Calculated properties

1. KSc(SO₄)₂ (#164): PBE0 theoretical smallest direct gap 7.01 eV, ρ 2.45 g/cc, E_hull (compound itself excluded from the hull) 10 meV atom⁻¹ [observed: KSc(SO4)2 (monoclinic, KFe(SO4)2 type, C2/m): density 2.49 g/cm³ (directly measured density)]
2. rubidium strontium chloride (RbSrCl₃) (#63): r2SCAN+rVV10 formation energy per atom -2.66 eV per atom
3. Fe3Co3Ga2 (Pn-3m): GGA-PBE theoretical bandgap 0.00 eV
4. V2OCl2 (Fddd), double counting: following, kelvin: 600: PBEsol+DMFT at 600 K, paramagnetic theoretical paramagnetic-phase band gap from dynamical mean-field theory 2.1 eV, largest long-lived local moment along one axis in paramagnetic DMFT 2.9 Bohr magnetons, max. local √⟨m_z²⟩ (DMFT) 2.99 Bohr magnetons
5. Ag3AsO4 (P-43n): HSE theoretical smallest direct gap 1.45 eV, ρ 6.47 g/cc, E_hull (compound itself excluded from the hull) -90 meV atom⁻¹ [observed: band gap 1.6 eV (powder), density 6.657 g/cm³ (298 K)]
6. C₃S₂Cl₄ (#2): r2SCAN+D4 mean atomic volume 21.9 Å³ per atom
7. ordered CaTe₀.₅Se₀.₅ (#129): r2SCAN+rVV10 mean atomic volume 29.0 Å³ per atom
8. lithium phosphide (Li₇P₅) (#121): LAK magnetic moment per atom 0.00 Bohr magnetons per atom